First-principles data

| Formula | Symmetry | System | experiment | Theory | Remark | Mean atomic volume [A^3/atom] |
|---|---|---|---|---|---|---|
| lead metastannate (PbSnO3) | P4mm | - | PbSnO3 (Fd-3m): volume 15.39 Å³/atom (diffraction) | DFT (LDA) | - | 13.2 |
| Mn3 Pt1 Te4 | C2/m | FM spin arrangement | - | DFT-PBEsol | - | 20.7 |
| ZrTiSiGe | Pmm2 | - | - | DFT-PBE | - | 17.4 |
| Cd1 Mg2 O4 Sn1 | Pm | - | - | rev-vdW-DF2 | - | 12.9 |
| Au2 In3 Pd1 | R3m | (0001)-plane biaxial strain: +1.5% | - | DFT-PBE | - | 23.3 |
| Al2 Ga1 In1 O6 | R3 | +1.5% [1-100] uniaxial strain | - | MACE-MPA-0 (machine-learned potential) | - | 10.1 |
| Co1 Pd1 Si2 | P2_1/m | +2.25% [100] uniaxial strain | - | DFT-PBE | - | 13.4 |
| Pb3 Sr1 | Pm-3m | - | Pb3 Sr1 (P4/mmm): volume 30.84 Å³/atom (diffraction) | DFT-r2SCAN | - | 31.4 |
| Ga2 Ge3 Te6 | R3m | (0001)-plane biaxial strain: +1% | - | vdW-DF-cx | - | 27.8 |
| Fe2GaN3 | Imm2 | -1.2% biaxial strain in the (100) plane | - | DFT-PBE | - | 10.2 |
| Ga6 N8 Sc1 Y1 | C2/m | - | - | DFT-r2SCAN | - | 10.5 |
| Mo3 Nb2 W1 | Cmm2 | - | - | SevenNet-l3i5 (machine-learned potential) | - | 16.6 |
| Au1 Cu1 Pb4 Sn4 | C2 | (001)-plane biaxial strain: +1% | - | DFT-PBE | - | 27.7 |
| Si1 Sn1 | R3m | (0001)-plane biaxial strain: -2% | - | DFT-PBEsol | - | 26.1 |
| Al2 H8 K1 Rb1 | Cmmm | - | - | SevenNet-0 (machine-learned potential) | doubtful | 12.8 |
| Heusler Co2FeGe | - | - | - | DFT-PBEsol | - | 11.4 |
| CuPt-ordered In2PAs | R3m | - | - | DFT-PBEsol | - | 26.6 |
| K6Si2O7 | P21/c | +2.4% uniaxial strain along [010] | unstrained K6Si2O7 (P21/c): volume 17.05 Å³/atom (diffraction) | DFT-r2SCAN | - | 17.1 |
| C1 Na1 O3 Rb1 | P3m1 | -0.5% [0001] uniaxial strain | - | DFT-PBEsol | - | 15.8 |
| ZrHf3O8 | P2/m | - | - | MACE-MPA-0 (machine-learned potential) | - | 12.9 |
| C5 Mo1 Zr4 | R-3m | +1.6% [0001] uniaxial strain | - | PET-OMAD-S (machine-learned potential) | - | 12.2 |
| Bi4 Eu1 Mg4 Yb1 | C2/m | - | - | SevenNet-0 (machine-learned potential) | - | 31.5 |
| Fe1 Ni1 Si4 | R-3m | - | - | DFT-PBEsol | - | 12.7 |
| Al2 Ga1 Sb3 | P3m1 | - | - | DFT-PBE | - | 30.2 |